Computed values

With DFT (r2SCAN), we obtain for B20 nickel monosilicide (P213) (under uniaxial strain of +4.5% in the [110] direction) an electronic DOS in a window of about ±0.2 eV centered on the Fermi energy of 0.288 states/eV per atom. Calculations on LuFe2 (Fd-3m) with DFT (r2SCAN) yield an electronic DOS in a window of about ±0.2 eV centered on the Fermi energy of 0.812 states/eV per atom, a spin polarization near the Fermi level of -44.58 % and a max. atomic spin moment ms of 2.264 Bohr magnetons. Experimentally, it has an ordered moment of 1.69 μB (polycrystal, for Fe, 4.2 K, 57Fe spin-echo NMR). Calculations on Al3Rh (Pm-3m) with revTPSS yield an electronic DOS in a window of about ±0.2 eV centered on the Fermi energy of 0.308 states/eV per atom and an average electron speed at the Fermi level of 6.127 10⁵ m/s. With DFT (LDA), we obtain for SrSbP (P4/nmm) (remark: doubtful: the k-mesh, or the interpolation on it, may be too coarse) an electronic DOS in a window of about ±0.2 eV centered on the Fermi energy of 0.089 states/eV per atom. With vdW-DF-cx, we obtain for Pd2BaP2 (P4/mmm) (remark: doubtful) an electronic DOS in a window of about ±0.2 eV centered on the Fermi energy of 0.337 states/eV per atom. With DFT (r2SCAN), we obtain for WNbTiHfN4 (P2/m) an electronic DOS in a window of about ±0.2 eV centered on the Fermi energy of 0.409 states/eV per atom. With DFT (PBEsol), we obtain for Sn3Sc2Lu2 (P-6m2) (6 GPa) (remark: doubtful) an electronic DOS in a window of about ±0.2 eV centered on the Fermi energy of 0.582 states/eV per atom. With optB88-vdW, we obtain for MoNiSi (P-62m) (3 GPa) an electronic DOS in a window of about ±0.2 eV centered on the Fermi energy of 0.912 states/eV per atom.